DFT results

Calculations on PtRhAl2 in I4/mmm with DFT-PBEsol yield a Debye temperature from elastic constants of 397.7 K. Calculations on SrCa2F6 in P-31m (+0.8% biaxial strain in the (0001) plane) with WC yield an E(ε) − E(0) of 0.455 meV/atom and a half-trace of the in-plane stress tensor (compression negative) of 0.542 GPa. With r2SCAN-L, we obtain for V2MoCr in Fm-3m a density of electronic states g(E) within roughly 0.2 eV on either side of the Fermi level of 0.897 states/eV per atom and a mean Fermi velocity ⟨v_F⟩ of 4.818 10⁵ m/s. With DFT-r2SCAN, we obtain for ordered Mg0.4Zn0.6O in I-4m2 (-1% isotropic strain within the (001) plane) an average lattice thermal conductivity at 300 K of 28.43 W/(m K), a phonon thermal conductivity perpendicular to the c-axis at 300 K of 33.80 W/(m K) and an average κ_L at 300 K (isotopically pure) of 30.63 W/(m K). With HISS, we obtain for Ca2HfZrAs4 in P2/m a mean atomic volume of 22.9 A^3/atom. Experiment gives Cu2ZnSnS4 (I-4) a volume of 20.02 Å³/atom (293 K, diffraction). Calculations on Cu2ZnSnS4 in I-42m with CHGNet 0.3.0 (machine-learned potential) yield a mean atomic volume of 20.4 A^3/atom. With DFT-r2SCAN, we obtain for LiHSe in Cc a mean atomic volume of 18.2 A^3/atom. Experimentally, unstrained TeO3 (VF3-type rhombohedral (phase I, beta-TeO3), R-3c) has a band gap of 3.25 eV (powder). Calculations on β-tellurium trioxide (+3% strain along the [0001] axis, no transverse cell relaxation) with mTASK yield a computed VBM–CBM gap of 2.15 eV. Calculations on Mg6SeTe5 in R3 (biaxially strained by +3% in the (10-10) plane, cell otherwise fixed) with BEEF-vdW yield a computed VBM–CBM gap of 1.97 eV. With DFT-PBEsol, we obtain for SnPb5Si4Ge2 in Cm an E_form of 0.31 eV atom⁻¹. With r2SCAN+rVV10, we obtain for Al6P2As3Sb in Pmm2 a mean atomic volume of 22.9 A^3/atom. Calculations on AlRu2B2 in P4/mbm with r2SCAN+SOC yield a mean atomic volume of 10.2 A^3/atom. Calculations on GaB3N4 in Pm with DFT-PBEsol yield a mean atomic volume of 7.7 A^3/atom. Calculations on SnV2O6 in C2/c with HISS+SOC yield a mean atomic volume of 11.2 A^3/atom. With PET-OMat-S (machine-learned potential), we obtain for Zn5S3SeTe in R3m (+3% isotropic strain within the (10-10) plane) a lowest zone-center optical phonon frequency (negative if imaginary) of 34.91 cm⁻¹. Calculations on MgZnSSe in P-4m2 (+1% isotropic strain within the (001) plane) with DFT-PBEsol yield an E(ε) − E(0) of 0.874 meV/atom and a half-trace of the in-plane stress tensor (compression negative) of 0.616 GPa.